Calculated properties

| formula | symmetry | case | measured | theory | result |
|---|---|---|---|---|---|
| Si4GeCSn2 | No. 8 | +1.5% biaxial strain in the (001) plane, other dimensions held | - | LDA | electronic density of states near the Fermi level (within about 0.2 eV) 0.093 states/eV per atom; strain energy Es 5.719 meV atom⁻¹; mean in-plane normal stress in the tension-positive convention 2.953 GPa |
| Nb4CN3 | Cmmm | +3.38% shear strain between [001] and [010] | - | PBE | electronic density of states near the Fermi level (within about 0.2 eV) 0.415 states/eV per atom; strain energy Es 4.859 meV atom⁻¹; σ_shear 4.085 GPa |
| Ru3Nb2Ta | No. 123 | -3.6% biaxial strain in the (100) plane | - | r²SCAN | electronic density of states near the Fermi level (within about 0.2 eV) 1.107 states/eV per atom |
| RuCrAs2 | No. 26 | - | - | PBE | electronic density of states near the Fermi level (within about 0.2 eV) 0.677 states/eV per atom; near-EF spin polarization -2.78 %; largest local spin magnetic moment μ_spin 2.046 μB |
| fcc Ni | - | - | ordered moment 0.6 μB (for Ni, reduced to saturation at 0 K) | WC | electronic density of states near the Fermi level (within about 0.2 eV) 1.639 states/eV per atom; average Fermi velocity 2.914 10⁵ m/s; near-EF spin polarization -79.25 %; largest local spin magnetic moment μ_spin 0.603 μB |
| InZr3Hf2 | No. 187 | - | - | PBEsol | electronic density of states near the Fermi level (within about 0.2 eV) 0.876 states/eV per atom |
| TiCrAlC | P-3m1 | - | - | PBEsol | electronic density of states near the Fermi level (within about 0.2 eV) 0.475 states/eV per atom |
| NiPtRu2 | No. 123 | +1.2% uniaxial strain along [100] | - | PBE | electronic density of states near the Fermi level (within about 0.2 eV) 1.636 states/eV per atom; average Fermi velocity 3.096 10⁵ m/s; strain energy Es 1.578 meV atom⁻¹; uniaxial stress σ (positive in tension) 3.314 GPa |